Computed values

- Nb4Mn (space group I4/m): PET-OMat-S (machine-learned potential) (remark: without LO-TO splitting) highest optical phonon frequency at Γ 241 cm⁻¹
- Zr5WZn2 (space group I4/mmm): r²SCAN average DOS within approximately ±0.2 eV of the Fermi level 1.056 states/eV per atom, elastic stiffness c11 184.0 GPa, elastic stiffness c12 77.67 GPa, elastic stiffness c13 95.56 GPa, elastic stiffness c33 115.6 GPa, elastic stiffness c44 54.93 GPa
- La₄PdO₈ (space group Cmmm, #65): GW (G0W0@r2SCAN) calculated band gap 3.12 eV
- coesite (SiO₂): evGW@r2SCAN calculated minimum direct energy gap 9.839 eV; vs experimental value: SiO2 (P42/mnm): optical gap = 8.75 eV (single crystal, 290 K, optical absorption threshold)